Calculated properties

crystal  space group  case  functional  volume [Å³ per atom]  experiment
ordered In$_{0.5}$Al$_{0.5}$P$_{0.5}$As$_{0.5}$  Cc  -  PET-OMat-S (machine-learned potential)  24.8  -
ordered Sn$_{0.3}$Si$_{0.7}$  I$\bar{4}$m2  under 1 GPa pressure  r2SCAN  23.7  -
Ca$_{2}$MgAl$_{2}$Se$_{6}$  P1  -  HSE06  30.0  -
Ca$_{5}$Mg  P4/mmm  -  HSEsol  38.8  -
Nb8Ni3Ru  C2/m  -2% biaxial strain in the (001) plane  PET-OMAD-S (machine-learned potential)  15.2  -
CsCl-type ruthenium aluminide  -  biaxially strained by -1.5% in the (110) plane  LDA  12.7  unstrained RuAl (Pm-3m): volume 13.39 Å³/atom (diffraction)
CuAl2-type AgIn$_{2}$  -  under 0.5 GPa pressure  PET-MAD-S 1.6 (machine-learned potential)  22.3  AgIn2 (I4/mcm) at ambient pressure: volume 22.17 Å³/atom (diffraction)
Co$_{2}$TiSi$_{2}$  I4/mmm  -  PET-OMat-S (machine-learned potential)  12.9  -
Ti$_{3}$Pt$_{3}$Ge$_{2}$C  I$\bar{4}$m2  -  PBEsol0  15.9  -
CsGaSe$_{2}$  C2/c  under 1.5 GPa pressure  r2SCAN  31.9  -
SbTe$_{5}$  P2/m  -  r²SCAN-L  33.6  -
MgTi$_{2}$Au$_{3}$  P4/mmm  -  HSE06  17.2  -